Simulation summary

compound & space group & case & functional & remark & result & experiment \\
\hline
rhombohedral ZnSiO$_{3}$ (zinc metasilicate) & R32 & - & rigid-ion Morse (force field) & - & V/N 9.0 Å^3/atom & ZnSiO3 (C2/c): volume = 11.05 Å³/atom (diffraction) \\
rhombohedral Sb$_{2}$CoFeO$_{6}$ & R3 & - & PBE & doubtful & hole effective mass (harmonic mean over directions) 1.575 m_e & - \\
trigonal TiSiC$_{2}$ & P3m1 & +1.5% (0001) biaxial strain & PBEsol & - & V/N 11.6 Å^3/atom & - \\
WV3Si2Ge2 & Pm & - & r2SCAN & - & V/N 14.1 Å^3/atom & - \\
Ga4TeSe2S & P3m1 & -1.5% biaxial strain in the (0001) plane & PBE+D3(BJ) & - & softest optical mode frequency at q = 0 (negative if unstable) 20.96 1/cm & - \\
NbZr2O6 & P-3m1 & +1% biaxial strain in the (11-20) plane & r2SCAN & - & density of states N(E) averaged over approximately E$_{F}$ ± 0.2 eV 0.668 states/eV per atom & - \\
hcp Ag & P63/mmc & -1.5% biaxial strain in the (0001) plane & AM05 & - & density of states N(E) averaged over approximately E$_{F}$ ± 0.2 eV 0.290 states/eV per atom; ⟨v$_{F}$⟩ 13.29 10⁵ m/s & - \\
Mn2PCl & Cm & - & PBE & - & density of states N(E) averaged over approximately E$_{F}$ ± 0.4 eV 0.628 states/eV per atom; maximum local spin moment 3.309 μ_B & - \\